Computed values

Compound	Space group	Case	Functional	Remark	Result	lab value
GaS	R3m, #160	+3.6% uniaxial strain along [0001]	PBE+D3(BJ)	-	mean atomic volume 22.1 Å3/atom	unstrained GaS (P63/mmc): volume 21.57 Å³/atom (diffraction)
K2GeF6	P-3m1	+1.5% uniaxial strain along [0001], other dimensions held	PBEsol	-	min. optical phonon freq. at Γ (imag. as negative) 70.89 cm⁻¹; ⟨ε_∞⟩ 2.088; mean long-wavelength refractive index 1.445; n_e − n_o -0.014	unstrained K2GeF6 (P-3m1): refractive index 1.383 (single crystal, at 589 nm, in the basal plane)
B3N2P	P-6m2, #187	-	rev-vdW-DF2	without LO-TO splitting	highest optical phonon frequency at Γ 1530 cm⁻¹	-
B2BaCuO5	C2, #5	-	PBE	-	largest local spin magnetic moment μ_spin 0.590 μ_B	-
pseudobrookite-type MgO5Ti2	-	+1% biaxial strain in the (100) plane	SCAN	doubtful	electron effective mass 1.95 m0	-
Ge2IrNi2PdSi2	Pm, #6	-1.5% biaxial strain in the (001) plane	LDA	-	electronic density of states near the Fermi level (within about 0.2 eV) 0.310 states/eV per atom	-
Cd2S7SeZn6	P3m1, #156	+1.6% biaxial strain in the (0001) plane	Stillinger-Weber (force field)	-	mean atomic volume 21.7 Å3/atom	-
TaIrCo2	P4/mmm	-	PBEsol	-	mean atomic volume 12.7 Å3/atom	-
Co3Cu3Pt2	P-4m2, #115	+2.25% uniaxial strain along [001], other dimensions held	MACE-MPA-0 (machine-learned potential)	-	strain energy 4.553 meV atom⁻¹; uniaxial normal stress (compression negative) 5.040 GPa	-
AlAs3Ga3P	Cm, #8	+0.8% biaxial strain in the (010) plane	SevenNet-l3i5+D3(BJ) (machine-learned potential)	-	strain energy 1.134 meV atom⁻¹; mean in-plane normal stress in the tension-positive convention 1.026 GPa	-
Al2SeTe	R3m, #160	-	PBE+D3(BJ)	-	mean atomic volume 27.4 Å3/atom	-
OZn	-	-2.4% biaxial strain in the (0001) plane, other dimensions held	Tersoff (force field)	-	min. optical phonon freq. at Γ (imag. as negative) -30.33 cm⁻¹	-